2H-tungsten disulphide (#194) by rVV10 → V/N 18.6 Å³/atom; vs measured: volume = 17.68 Å³/atom (diffraction)
D019 YMg3 (#194) by mBEEF → V/N 24.9 Å³/atom
Si4GeSn3 (#35) by PET-MAD-S 1.6 (machine-learned potential) → V/N 25.6 Å³/atom
lutetium niobate (#12) by PET-OMAD-S+D3(BJ) (machine-learned potential) → V/N 14.6 Å³/atom
WRu2Zn (#225), 10 GPa by PBEsol → V/N 13.4 Å³/atom
Fe3Ge (Fm-3m), +1.2% uniaxial strain along [111] by optB88-vdW → V/N 11.7 Å³/atom; vs measured: unstrained Fe3Ge (P63/mmc): volume = 12.21 Å³/atom (diffraction)
LaCuAl2Ga (#42) by SG4 → V/N 18.9 Å³/atom
RuCo5 (#189) by r2SCAN (remark: doubtful) → V/N 11.3 Å³/atom
InGa3PSb3 (P3m1), +1% uniaxial strain along [0001] by PET-OMat-S (machine-learned potential) → V/N 29.4 Å³/atom
Mn2RhB2 (#65) by PET-OMat-S (machine-learned potential) → V/N 9.8 Å³/atom
In6WO12 (#148), -1.5% isotropic strain within the (0001) plane by r2SCAN → V/N 12.1 Å³/atom; vs measured: unstrained In6WO12 (R-3): volume = 12.19 Å³/atom (diffraction)
WNbC2 (Amm2) by r2SCAN → V/N 11.0 Å³/atom
HgZnSn2Bi4 (#82) by LDA → V/N 34.5 Å³/atom
silver bismuth disulfide (#115) by HSE06 → V/N 28.3 Å³/atom; vs measured: AgBiS2 (P-3m1): volume = 22.79 Å³/atom (diffraction)
Ta2V3CN4 (#156) by MACE-MPA-0 (machine-learned potential) → V/N 9.8 Å³/atom
GaAlN2 (#156), +2.4% isotropic strain within the (10-10) plane by r2SCAN → V/N 11.3 Å³/atom